Calculated properties

1. Cs3BeHBr4 in C2/m: HSE06+D3 calculated band gap 5.81 eV
2. SnCo₃Y₂ in P6₃/mmc: PBEsol calculated band gap 0.00 eV
3. Pd₂MnO₆ in P-31m: r²SCAN+U calculated band gap 1.42 eV
4. TiSiO4 in I41/amd: r²SCAN+U calculated band gap 3.20 eV
5. CuAgI₂ in I-42d: HSE06 calculated band gap 2.43 eV
6. BiCdO2Cl in P21/m: HSE06 calculated band gap 4.17 eV
7. BaLiCl₃ in R-3c: HSE06 calculated band gap 6.23 eV
8. NbKSe₃ in Cmc2₁: HSE06 calculated band gap 0.19 eV
9. RhTiAs in F-43m: HSE06 calculated band gap 1.63 eV
10. HfLiCsO₃ in Cmcm: r²SCAN+rVV10 calculated band gap 5.00 eV
11. hexagonal YAlO3 in P63/mmc: PBE calculated band gap 3.58 eV
12. Ba₂TlSbO₆ in P-3m1: HSE06 calculated band gap 2.19 eV
13. SnKAs in P6₃mc: HSEsol calculated band gap 0.95 eV; vs measured: optical gap 0.65 eV (from a Tauc plot for an indirect gap, at an unstated temperature, by diffuse reflectance)
14. ZrO₂ in P-3m1: r²SCAN+D4 calculated band gap 4.49 eV; vs measured: ZrO2 (P21/c): band gap 5.5 eV
15. TaBaPN₄ in I-4: HSE06 calculated band gap 3.86 eV
16. PtBrCl in P-1: HSE06 calculated band gap 2.20 eV
17. TaCsB₂O₆ in Pmn2₁: HSE06 calculated band gap 4.97 eV
18. Rb2PdO2 in Immm: HSE06 calculated band gap 3.04 eV
19. AlCd₂PN₄ in P-42m: r²SCANh calculated band gap 1.72 eV
20. K2AgAuO4 in Immm: r2SCAN calculated band gap 1.24 eV
21. HoAsS in Pnma: PBE (remark: 4f levels left out) calculated band gap 0.00 eV
22. Li₄GeO₄ in Cmcm: an optimally tuned hybrid with spin-orbit coupling calculated band gap 7.86 eV
23. K2O2 in Cmce: HSE06 calculated band gap 4.12 eV
24. PdNa₂H₄ in I4/mmm: PBE0 calculated band gap 4.19 eV
25. AlCuCaP₂ in P3m1: HSE06 calculated band gap 0.47 eV
26. ZrYI₆ in P-62m: r²SCAN+rVV10 calculated band gap 1.06 eV
27. HgSrO₂ in R-3m: r²SCAN+U calculated band gap 2.85 eV
28. BiLuO₂Cl₂ in P4mm: HSE06 calculated band gap 4.01 eV
29. Cs3Fe3O4(SeO3)2 in C2: PBE calculated band gap 1.06 eV
30. Al2SiCN2 in P3m1: HSE06 calculated band gap 4.09 eV
31. ZnCuTlSe₂ in I-4m2: HSE06 calculated band gap 1.38 eV
32. NiCl₃O₂ in Pc: r²SCAN+U calculated band gap 1.16 eV